Formula	Symmetry	Case	observed	Theory	Remark	Result
Mg₃Zr₄	P6₃/m	Al-for-Mg substitution, 1 out of 12	-	r²SCAN	-	density of states within about 0.4 eV of the Fermi level 0.773 states/eV per atom
VMoF6	R-3	-	-	GGA-PBEsol	-	shear modulus (Hill average) 26.56 GPa; Young's modulus (Hill average) 59.69 GPa; elastic constant C11 54.73 GPa; elastic constant C12 -9.28 GPa; elastic constant C13 26.91 GPa; elastic constant C33 76.33 GPa
Mg₅LaAg₄	P4/mmm	(101) surface, 9.7 Å slab	-	r²SCAN+D3(BJ)+SOC	-	computed band gap 0.00 eV
Ca₂Y₂Au₃	R3̄m	-	-	PET-MAD-S 1.6 (machine-learned potential)	-	elastic constant C44 27.18 GPa; Poisson's ratio (Hill average) 0.313; longitudinal speed of sound in a polycrystal 3.286 km/s; transverse speed of sound in a polycrystal 1.715 km/s; elastic Debye temperature 192.1 K
CrCo	Pmma	(001) surface, 12.9 Å slab	-	PBEsol+DMFT	-	largest lasting moment of a d shell in the paramagnet 1.442 μB; largest instantaneous moment of a d shell 2.585 μB; mass enhancement of the quasiparticles 1.783
Zr₂Ti₄CrN₇	I4/mmm	vanadium-for-Ti substitution (site 2 of 2), x_V = 25%	-	AM05	not the ground state	density of states within about 0.4 eV of the Fermi level 0.485 states/eV per atom; spin polarisation near the Fermi level 3.59 %; net spin moment of the cell 2.429 μB; largest spin moment on one atom 2.177 μB
Ba₂SrGe₆	Immm	-	-	r²SCAN	-	density of states within about 0.4 eV of the Fermi level 0.305 states/eV per atom
SnGeSSe₃	P2₁/m	free-standing 2D crystal, 1-layer-thick film	-	r²SCAN+D3(BJ)	-	electron affinity 5.56 eV
Sr₄MnRe₃Si₄	I4̄2m	-	-	PBEsol+DMFT	not the ground state	largest lasting moment of a d shell in the paramagnet 3.283 μB; largest instantaneous moment of a d shell 3.475 μB
V₇Mo	R3̄m	Ta-for-Mo substitution, 1 out of 4	-	r²SCAN	-	density of states within about 0.4 eV of the Fermi level 1.456 states/eV per atom
CoAlSi	P21/m	neutral Si vacancy, 36-atom cell, from the pure elements	-	GGA-PBEsol	-	defect formation energy 2.54 eV
wurtzite-derived MgGeN₂	-	Bi-for-Ge substitution, 1 out of 8	MgGeN2 (Pna21): band gap 4.28 eV (film, optical transmittance)	SCAN+rVV10	-	computed widest gap near the Fermi level 1.453 eV; computed gap between filled and empty levels 0.280 eV